formula & space group & system & measured & functional & remark & result \\
\hline
Ag3In & I4/mmm & - & Ag3In (Pm-3m): volume 17.79 Å³/atom (diffraction) & DFT (r2SCAN) & - & volume 18.3 Å³/atom \\
NaKCs$_{2}$OAt$_{2}$ & No. 71 & - & - & DFT (r2SCAN) & - & frequency of the highest optical mode at Γ in the computed cell 273.4 cm⁻¹ \\
BaMoPO₆ & P312 & - & - & SevenNet-l3i5 (machine-learned potential) & not the ground state; without LO-TO splitting & highest optical phonon frequency at Γ 735 cm⁻¹ \\
ordered Si$_{0.5}$Ge$_{0.125}$Sn$_{0.375}$ & No. 160 & (0001)-plane biaxial strain: +1% & - & DFT (PBEsol) & - & lowest zone-centre optic mode frequency (negative when imaginary) 34.28 cm⁻¹ \\
B20 AlPt & No. 198 & - & band gap 0 eV (cubic chiral B20 (FeSi type), metallic, no gap) & optPBE-vdW & - & calculated E$_{g}$ 0.00 eV \\
In$_{2}$Ga$_{3}$AsBi$_{4}$ & No. 44 & - & - & PET-OMat-S (machine-learned potential) & - & volume 34.2 Å³/atom \\
AlZn$_{3}$Ni$_{4}$ & No. 139 & - & - & HSE03 & - & calculated E$_{g}$ 0.00 eV \\
InPd$_{4}$Au & No. 156 & - & - & OFR2 & - & volume 16.1 Å³/atom \\
L21 SnCo$_{2}$Mn & - & (001)-plane biaxial strain: -1.5% & - & DFT (PBEsol) & without LO-TO splitting & highest optical phonon frequency at Γ 257 cm⁻¹ \\
MoBa$_{3}$O$_{6}$ & No. 12 & (001)-plane biaxial strain: -0.75% & - & AK13 & - & ε$_{∞}$ (isotropic average) 4.274; orientationally averaged refractive index in the long-wavelength limit 2.067 \\
SnCSi6 & Pmm2 & - & - & PET-OMat-S (machine-learned potential) & - & volume 18.7 Å³/atom \\
BaMgZnAl & F-43m & at 1.5 GPa & - & HISS+SOC & - & density of states within about 0.2 eV of the Fermi energy 0.404 states/eV per atom; mean carrier speed at the Fermi energy 7.972 10⁵ m/s \\